DFT results

Bi3STe2 (P-3m1), -2.4% biaxial strain in the (0001) plane; PBE+D3(BJ); strain perpendicular to the (0001) plane 2.885 %
Hf2PtS2Se4 (P3m1); rev-vdW-DF2; ρ_calc 7.564 g/cm3; average distance from each atom to its closest neighbor 2.571 Å; unit-cell edge length a 3.683 Å; lattice parameter c 17.42 Å; average Hf-site bond length (6 nearest neighbors) 2.638 Å
Al4RhRu3 (P4/mmm), P4/mmm order with 33% unlike pairs; DFT-PBEsol; energy per atom referenced to the Im-3m atomic arrangement -3.707 meV per atom
MgZnO2 (R3m), +3% biaxial strain in the (0001) plane; DFT-PBE; volume per atom 12.8 Å3/atom
BaBr2F2Pb (R-3m); SevenNet-0 (machine-learned potential); shear modulus (VRH average) 7.29 GPa; Young's modulus (Voigt–Reuss–Hill average) 20.32 GPa; single-crystal elastic constant C11 52.92 GPa; single-crystal elastic constant C12 33.68 GPa; single-crystal elastic constant C13 22.28 GPa; single-crystal elastic constant C33 35.45 GPa
ordered In0.25Ga0.5Al0.25P (Amm2), -2% biaxial strain in the (100) plane; MACE-MPA-0 (machine-learned potential); volume per atom 21.8 Å3/atom
MoReTe4 (P-6m2); DFT (LDA) (remark: doubtful: it includes the strain energy of another functional's geometry); formation energy -0.05 eV atom⁻¹
AlO3Sc (Cm), -2.4% uniaxial strain along [100]; rigid-ion Morse (force field); E_strain 2.944 meV per atom; uniaxial stress (tension positive) -3.745 GPa
Pt3Se8Zr (P2/m), at 6 GPa; DFT (LDA); mean density of states in a window of roughly ±0.4 eV centred on E_F 0.308 states/eV per atom
L12 LaPd3; rev-vdW-DF2 (remark: without LO-TO splitting); highest-frequency Γ mode without LO–TO splitting 161 cm-1
Ga2N5Sc2Y (Immm), on the lattice of YSc2Al2N5; DFT-PBEsol; average distance from each atom to its closest neighbor 2.147 Å; average Ga-site bond length (6 nearest neighbors) 2.202 Å
MgN2 (I4/mmm); PBE+D3(BJ); volume per atom 9.7 Å3/atom
S6SnTa3 (P6_3/mcm), -1% biaxial strain in the (11-20) plane; DFT-PBEsol; volume per atom 20.3 Å3/atom
MoTe2, two-dimensional crystal, -2% uniaxial strain in its plane, at right angles to a shortest lattice vector; DFT (LDA); work function φ 4.84 eV
Co2Rh (P-3m1); DFT-PBE; mean density of states in a window of roughly ±0.2 eV centred on E_F 1.198 states/eV per atom; mean carrier speed at the Fermi energy 3.232 10⁵ m/s; near-E_F spin polarization -52.40 %; largest on-site spin moment 1.891 μ_B
CrNbO4 (Cmmm), +2.25% uniaxial strain along [010]; DFT (r2SCAN); net spin moment 0.50 μB/atom
α-Cr; DFT-PBEsol; unit-cell edge length a 2.812 Å; ρ_calc 7.765 g/cm3; average distance from each atom to its closest neighbor 2.435 Å [expt.: a = 2.884 Å (293 K), density 7.1 g/cm³ (bcc, 293 K)]
AgAl (P-6m2), +1.6% biaxial strain in the (0001) plane; DFT-PBEsol; lowest zone-center optical phonon frequency (negative if imaginary) 137.9 cm-1
FeO2Sr (P4/mmm); DFT (LDA); volume per atom 12.2 Å3/atom [expt.: volume 13.84 Å³/atom (diffraction)]
rutile-type F2Ni, -0.8% biaxial strain in the (001) plane; DFT-PBEsol; largest on-site spin moment 1.613 μ_B; E_strain 0.953 meV per atom; mean in-plane stress (negative in compression) -1.417 GPa [expt.: unstrained F2Ni (tetragonal, P42/mnm): ordered moment 2 μB (for Ni, 23 K)]
Pb2Pt (P-3m1); PBE+D3(BJ); lowest zone-center optical phonon frequency (negative if imaginary) 69.94 cm-1
KSScTe (R3m), +0.75% uniaxial strain along [11-20]; MACE-MPA-0+D3(BJ) (machine-learned potential); E_strain 0.282 meV per atom; uniaxial stress (tension positive) 0.451 GPa
AsCaCdI (Pmm2), on the lattice of CaMgAsI; DFT-PBEsol (remark: doubtful); hole effective mass (harmonic mean over directions) 1.695 m_e
ordered Hf0.25Ti0.75O2 (C2/m), +3.6% shear strain between [001] and [010]; GFN1-xTB (tight binding); calculated direct gap E_g,dir 1.393 eV
Fe2Pd5Pt (P4/mmm); PET-OMat-S (machine-learned potential) (remark: without LO-TO splitting); highest-frequency Γ mode without LO–TO splitting 208 cm-1
HfN3VZr (P3m1); DFT (r2SCAN) (remark: doubtful); ρ_calc 9.290 g/cm3; average distance from each atom to its closest neighbor 2.178 Å; unit-cell edge length a 3.160 Å; lattice parameter c 7.497 Å; average V-site bond length (6 nearest neighbors) 2.156 Å
Cs2PbCdBr6 (P4/mmm); DFT-PBEsol; volume per atom 36.9 Å3/atom
HfZr2NbO8 (Pmm2), +1.2% biaxial strain in the (001) plane; DFT-PBE; unit-cell edge length a 3.643 Å; unit cell dimension b 3.643 Å; lattice parameter c 10.37 Å; ρ_calc 7.017 g/cm3; average distance from each atom to its closest neighbor 2.077 Å; minimum first-shell coordination distance d_min of O 2.058 Å
O4TaV (I-4m2), spins alternating (110) planes; DFT (r2SCAN); net spin moment 0.00 μB/atom
ordered MnPS1.5Se1.5 (R3), -0.5% biaxial strain in the (0001) plane; vdW-DF-cx; calculated direct gap E_g,dir 1.239 eV
ordered Sc0.5Al0.5N (P3m1); DFT (r2SCAN); calculated direct gap E_g,dir 3.697 eV
zincblende GaN, at 3 GPa; DFT (LDA); volume per atom 11.1 Å3/atom [expt.: GaN (P63mc) at ambient pressure: volume 11.52 Å³/atom (diffraction)]